First-principles data

Task: estimate the r²SCAN-L result for Be2CdSe2Te [Cmc21, orthorhombic].
Answer: E_f -0.68 eV atom⁻¹

Task: estimate the PET-OMat-S (machine-learned potential) result for K2PbSnAs2 [P3m1, trigonal] (remark: without LO-TO splitting).
Answer: highest phonon wavenumber at q = 0 (without LO–TO splitting) 197 cm-1

Task: estimate the rev-vdW-DF2 result for TaMoSi4C6 [P3m1, trigonal].
Answer: E_f 0.05 eV atom⁻¹

Q: What does rSCAN give for Ru3Cu2Al5 [P4/mmm, tetragonal]?
A: The mean atomic volume is 13.2 Å3/atom.

Q: What does PBEsol+D3(BJ) give for ordered AlAs0.2Sb0.8 [I-4, tetragonal] (at 1.5 GPa)?
A: The calculated electronic band gap is 1.13 eV.

Q: What does rev-vdW-DF2 give for Ba2AgAu4Bi3 [P-4m2]?
A: The mean atomic volume is 28.7 Å3/atom.

Task: estimate the G0W0+BSE result for CsIO3 (cesium iodate) [Pmn21, orthorhombic].
Answer: reflectivity at 589 nm 10.55 % and real refractive index (589 nm) 1.962

Measurements on MgSiAs2 (I-42d) find a band gap of 1.83 eV.
Task: estimate the HSE06 result for chalcopyrite MgSiAs2 [I-42d].
Answer: calculated smallest valence-to-conduction band gap at the same k-point 1.844 eV

Task: estimate the MS-B86bl result for LiLuZn [P-62m].
Answer: E_f -0.15 eV atom⁻¹

Task: estimate the PBEsol result for RhCuAs [F-43m, cubic].
Answer: mean atomic volume 15.0 Å3/atom

Task: estimate the optPBE-vdW result for GaSiS [R-3m, rhombohedral].
Answer: mean atomic volume 22.4 Å3/atom

Task: estimate the PET-MAD-S 1.6 (machine-learned potential) result for Ba2Zn4Bi3P [C222, orthorhombic] ((001) in-plane biaxial strain of +1.5%) (remark: doubtful: it relaxed to a cell whose proportions differ from the given one's by over 8%).
Answer: lowest Γ-point phonon frequency excluding acoustic modes (imaginary reported as negative) 36.69 cm-1